[r2SCAN meta-GGA] Ca3GdPd11AuO16 [Cm] (remark: the magnetic order is undecided): maximum magnetic moment on an individual atom = 6.90 μ_B, magnetic polarization J = 0.21 T, energy advantage of parallel spin alignment over the best alternative arrangement = -4 meV per magnetic atom
[r2SCAN meta-GGA] SrIrO4 [C2/c]: maximum magnetic moment on an individual atom = 0.92 μ_B, magnetic polarization J = 0.00 T, energy advantage of parallel spin alignment over the best alternative arrangement = -146 meV per magnetic atom
[r2SCAN+rVV10] Ba7NiBi2 [Cmc21]: maximum magnetic moment on an individual atom = 0.16 μ_B, magnetic polarization J = 0.00 T, absolute DOS spin polarization at E_F = 0.00 %, energy advantage of parallel spin alignment over the best alternative arrangement = -68 meV per magnetic atom
[r2SCAN meta-GGA] MnPt [P4/mmm]: maximum magnetic moment on an individual atom = 4.04 μ_B, magnetic polarization J = 0.00 T, absolute DOS spin polarization at E_F = 0.00 %, energy advantage of parallel spin alignment over the best alternative arrangement = -184.8 meV per magnetic atom [measured: ordered moment 4.3 μB (for Mn, atomically ordered)]
[r2SCAN meta-GGA] Y3Ni13Ru2 [Cmmm]: maximum magnetic moment on an individual atom = 0.91 μ_B, magnetic polarization J = 0.35 T, absolute DOS spin polarization at E_F = 44 %, energy advantage of parallel spin alignment over the best alternative arrangement = 20 meV per magnetic atom
[r2SCAN meta-GGA] RbRu2O6 [P-31m] (remark: the magnetic order is undecided): maximum magnetic moment on an individual atom = 0.98 μ_B, magnetic polarization J = 0.00 T, absolute DOS spin polarization at E_F = 0.00 %
[r2SCAN meta-GGA] Ni3Pt7B [Amm2] (remark: the magnetic order is undecided): maximum magnetic moment on an individual atom = 1.08 μ_B, magnetic polarization J = 0.00 T, absolute DOS spin polarization at E_F = 0.00 %, energy advantage of parallel spin alignment over the best alternative arrangement = -1 meV per magnetic atom
[r2SCAN meta-GGA] Mg4MnTaN6 [C2]: maximum magnetic moment on an individual atom = 2.64 μ_B, magnetic polarization J = 0.21 T, absolute DOS spin polarization at E_F = 63 %, energy advantage of parallel spin alignment over the best alternative arrangement = 17 meV per magnetic atom
[r2SCAN meta-GGA] Ta5W17GeSb [P4mm] (remark: the magnetic order is undecided): maximum magnetic moment on an individual atom = 0.09 μ_B, magnetic polarization J = 0.01 T, absolute DOS spin polarization at E_F = 4 %, energy advantage of parallel spin alignment over the best alternative arrangement = 1 meV per magnetic atom
[r2SCAN+U] Cu2Mn2Mo3O12 [P212121]: maximum magnetic moment on an individual atom = 4.15 μ_B, magnetic polarization J = 0.00 T, energy advantage of parallel spin alignment over the best alternative arrangement = -9 meV per magnetic atom
[r2SCAN meta-GGA] CaLaCuGaO5 [Cm]: maximum magnetic moment on an individual atom = 0.51 μ_B, magnetic polarization J = 0.00 T, energy advantage of parallel spin alignment over the best alternative arrangement = -92 meV per magnetic atom
[r2SCAN meta-GGA] BaAlSi [P4/nmm]: maximum magnetic moment on an individual atom = 0.07 μ_B, magnetic polarization J = 0.06 T, absolute DOS spin polarization at E_F = 9 %
[r2SCANh] iron antimonate (FeSbO4) [P2/c]: maximum magnetic moment on an individual atom = 3.98 μ_B, magnetic polarization J = 0.00 T, energy advantage of parallel spin alignment over the best alternative arrangement = -13 meV per magnetic atom
[r2SCAN meta-GGA] ZnFe3N4 [P-43m]: maximum magnetic moment on an individual atom = 3.09 μ_B, magnetic polarization J = 0.00 T, absolute DOS spin polarization at E_F = 0.00 %, energy advantage of parallel spin alignment over the best alternative arrangement = -330 meV per magnetic atom
[r2SCAN meta-GGA] low-temperature phase manganese bismuth: maximum magnetic moment on an individual atom = 4.13 μ_B, magnetic polarization J = 0.94 T, absolute DOS spin polarization at E_F = 22 %, energy advantage of parallel spin alignment over the best alternative arrangement = 98 meV per magnetic atom [measured: ordered moment 3.5 μB (single crystal, for Mn, 300 K, single-crystal neutron diffraction), saturation magnetisation 0.779 T (298 K)]
[r2SCAN meta-GGA] NbCo4Zn4 [I4/mmm]: maximum magnetic moment on an individual atom = 1.66 μ_B, magnetic polarization J = 0.00 T, absolute DOS spin polarization at E_F = 0.00 %, energy advantage of parallel spin alignment over the best alternative arrangement = -13 meV per magnetic atom